Task: estimate the PET-MAD-S 1.6 (machine-learned potential) result for Fr2ZnF4 in I4/mmm, no. 139.
Answer: lowest q = 0 optical phonon frequency ν_opt (minus sign if imaginary) 52.47 cm-1

Task: estimate the DFT-PBEsol result for CsCdAs in P4/nmm.
Answer: cell volume per atom 30.6 Å³/atom

Task: estimate the DFT (r2SCAN) result for Cd5HgZn2Te8 in P3m1, no. 156.
Answer: m_e* 0.08 m0

Task: estimate the hybrid DFT (HSE06) result for WMoRhRu in Pmmm, no. 47.
Answer: transverse sound velocity v_t of the polycrystalline aggregate 3.478 km/s and Debye temperature Θ_D from the average sound velocity 474.4 K

Q: What does MACE-MPA-0 (machine-learned potential) give for Zn3HgSn8 in Pm-3m?
A: The stiffness matrix element C11 is 50.99 GPa, the stiffness matrix element C12 is 36.40 GPa and the stiffness matrix element C44 is -3.31 GPa.

Task: estimate the WC result for MgZn3Se3Te in P3m1, no. 156 ((11-20) in-plane biaxial strain of +1%).
Answer: calculated E_g^dir 0.427 eV

Task: estimate the DFT-PBEsol result for ZrTiBSe in P-6m2 (on the lattice of ZrTiCSe).
Answer: basal-plane resistivity due to electron-phonon scattering at room temperature 24.97 μΩ·cm, phonon-limited resistivity along the c axis at room temperature 49.87 μΩ·cm, electron-phonon coupling parameter 0.424 and electronic mean free path at room temperature 4.625 nm

Q: What does DFT-PBEsol give for Sr2Cd2In6O12Te in Fmm2, no. 42?
A: The B_0 is 62 GPa.

Q: What does OFR2 give for MgZn3S4 in P-43m (-3% biaxial strain in the (001) plane)?
A: The elastic strain energy is 9.963 meV atom⁻¹ and the average in-plane stress (tensile positive) is -2.714 GPa.

Q: What does DFT-PBEsol give for zinc-blende GaN in F-43m (+1.5% uniaxial strain along [111])?
A: The calculated E_g^dir is 1.631 eV.
In the lab, unstrained GaN (β, F-43m) shows a band gap of 3.23 eV (300 K, direct).

Task: estimate the hybrid DFT (HSE06) result for Mg3Ge2CN6 in C2/m.
Answer: calculated bandgap energy 2.67 eV

Task: estimate the DFT (r2SCAN) result for Rb2K2Sr3CaBi4 in Fmm2, no. 42 (keeping the Rb2K2Sr3CaSb4 lattice).
Answer: lowest q = 0 optical phonon frequency ν_opt (minus sign if imaginary) 33.21 cm-1, mean electronic dielectric constant ε_∞ 6.084 and orientationally averaged refractive index in the long-wavelength limit 2.467

Task: estimate the MACE-MPA-0+D3(BJ) (machine-learned potential) result for CsLiSeO4 in F-43m, no. 216.
Answer: ΔH_f -1.60 eV per atom

Q: What does hybrid DFT (HSE06) give for SrCaIr2Fe2Si4 in C222, no. 21 (keeping the SrCaIr2Fe2Ge4 lattice)?
A: The N(E) within ~0.2 eV of E_F is 0.297 states/eV per atom.

Task: estimate the OFR2 result for Ru3Ir in Pmm2, no. 25.
Answer: N(E) within ~0.2 eV of E_F 0.813 states/eV per atom and average v_F 5.792 10⁵ m/s

Q: What does DFT-PBEsol give for CoNi3Pd2 in P2/m, no. 10?
A: The mean bond length between the Pd site and its 11 nearest neighbours is 2.576 angstrom.

Q: What does MS0 give for TaNi2Ga in P4/mmm, no. 123 (keeping the VNi2Ga lattice)?
A: The N(E) within ~0.2 eV of E_F is 0.645 states/eV per atom and the average v_F is 4.527 10⁵ m/s.

Task: estimate the PET-OMAD-S (machine-learned potential) result for Cu2SnTe3 in Imm2, no. 44 ((010) in-plane biaxial strain of +3%).
Answer: cell volume per atom 29.1 Å³/atom

Task: estimate the DFT-PBEsol result for CdSnAs2 in P-4m2.
Answer: cell volume per atom 28.0 Å³/atom

Task: estimate the DFT (r2SCAN) result for LaTaN2O in Fmm2, no. 42.
Answer: ΔH_f -2.21 eV per atom

Task: estimate the WC result for B2 PdCu in Pm-3m, no. 221.
Answer: calculated bandgap energy 0.00 eV
Experiment gives it a band gap of 0 eV (metallic, no gap).

Q: What does DFT (r2SCAN) give for TaRuCo in P63/mmc (at 6 GPa)?
A: The cell volume per atom is 13.3 Å³/atom.

Task: estimate the hybrid DFT (HSE06) result for Cu2HgO3 in R-3m (remark: doubtful: the run may have ended in a false, metastable or unconverged electronic or spin state).
Answer: calculated bandgap energy 0.00 eV

Task: estimate the hybrid DFT (HSE06) result for CaRh2GaSi in I4mm (at 5 GPa) (remark: without LO-TO splitting).
Answer: ω_max(Γ) 393 cm-1

Task: estimate the optB86b-vdW result for MnP-type nickel monosilicide in Pnma, no. 62 ((001) in-plane biaxial strain of +1.5%).
Answer: calculated bandgap energy 0.00 eV
When unstrained NiSi (Pnma) is measured, the band gap is 0 eV (a metal, no gap).

Task: estimate the DFT (r2SCAN) result for β-Nb2C in P-31m.
Answer: cell volume per atom 14.0 Å³/atom

Q: What does DFT (r2SCAN) give for BeZnSeTe in Pmm2, no. 25 (under uniaxial strain of +0.5% in the [001] direction)?
A: The unit-cell edge length a is 3.972 angstrom, the lattice constant b is 4.003 angstrom, the cell length c is 5.713 angstrom, the mass per unit volume is 5.136 g cm⁻³, the avg. NN distance r_NN is 2.387 angstrom and the smallest first-neighbour distance of zinc is 2.465 angstrom.

Task: estimate the rMS-RPBEl result for L12 Pt3Sn in Pm-3m, no. 221.
Answer: N(E) within ~0.2 eV of E_F 0.311 states/eV per atom and average v_F 3.214 10⁵ m/s

Q: What does DFT-PBEsol give for MgZn4S3Te2 in I-4m2 (remark: doubtful)?
A: The mean electronic dielectric constant ε_∞ is 6.834, the average lattice thermal conductivity at room temperature is 5.180 W/m-K, the lattice thermal conductivity perpendicular to the c axis at room temperature is 6.545 W/m-K, the mean phonon thermal conductivity κ_ph at room temperature, excluding phonon-isotope scattering is 5.300 W/m-K and the orientationally averaged refractive index in the long-wavelength limit is 2.614.

Q: What does optB86b-vdW give for Ag2In2SeS3 in C2, no. 5 ((001) in-plane biaxial strain of +0.5%)?
A: The calculated bandgap energy is 0.28 eV.

Q: What does SevenNet-0 (machine-learned potential) give for MgV3N in Pm-3m?
A: The B_0 is 241 GPa.

Task: estimate the TM result for ScGaN2 in R-3m, no. 166 (under uniaxial strain of +1% in the [0001] direction).
Answer: calculated bandgap energy 1.47 eV